Calculated properties

Calculations on B8 beryllium selenide with r2SCAN+D3(BJ) yield a density ρ of 5.025 g/cm3, a nearest-neighbor distance averaged over all atoms of 2.441 Å, a unit-cell parameter a of 3.490 Å, a unit cell dimension c of 5.511 Å and a smallest separation between any beryllium atom and another atom of 2.441 Å. As measured, BeSe (sphalerite, F-43m) has a density of 4.315 g/cm³. Calculations on antimony telluroiodide (space group #156) with HSE06+D3(BJ) yield a volume of 33.7 Å^3/atom. Measurements on SbTeI (C2/m) find a volume of 34.63 Å³/atom (diffraction). With PBEsol, we obtain for La₂Ag₃NiAl₂ (space group #156) a B0 of 76 GPa. Calculations on Al₂AsP (space group #160) with PBEsol yield a birefringence n∥ − n⊥ relative to the optic axis of -0.002. With PBEsol, we obtain for NbPt (space group #10) a lowest Γ-point phonon frequency excluding acoustic modes (imaginary reported as negative) of 91.09 cm⁻¹. With MACE-MPA-0 (machine-learned potential), we obtain for MnPd2In (space group Fm-3m) (-1.5% biaxial strain in the (001) plane) a strain energy Es of -0.519 meV/atom and a mean biaxial stress (tension positive) of 0.326 GPa. With optPBE-vdW, we obtain for Sb₂S₂Se (space group #166) (P = 4.5 GPa) a volume of 24.0 Å^3/atom. Calculations on In₂AlGaSe₄ (space group #121) with PBEsol yield a polycrystalline longitudinal sound velocity of 3.483 km s⁻¹, a S-wave velocity of the polycrystalline material of 2.077 km s⁻¹ and a Debye temperature ΘD from the average sound velocity of 234.7 K. Calculations on KAgH3 (space group I4/mmm) with WC (remark: doubtful: it includes the strain energy of another functional's geometry) yield a formation enthalpy of -0.03 eV atom⁻¹. With PET-OMat-S (machine-learned potential), we obtain for In₅AlAs₆ (space group #115) a formation enthalpy of -0.27 eV atom⁻¹. With PET-OMat-S (machine-learned potential), we obtain for Sc₆AlN₇ (space group #148) a B0 of 198 GPa. Calculations on TiTaNbC₃ (space group #164) with PET-OMat-S (machine-learned potential) yield a formation enthalpy of -0.71 eV atom⁻¹. With r2SCAN+D3(BJ)-ATM, we obtain for AuIn (space group I41/amd) a volume of 20.1 Å^3/atom. Calculations on ZrTi₂B₆ (space group #166) with PET-OMat-S (machine-learned potential) yield a B0 of 234 GPa. Calculations on BaLi₂Se₂ (space group #139) with B3LYP yield a calculated energy band gap of 3.06 eV. Calculations on Na₂LiO₃ (space group #8) with LDA (remark: doubtful: it includes the strain energy of another functional's geometry) yield a formation enthalpy of -1.40 eV atom⁻¹.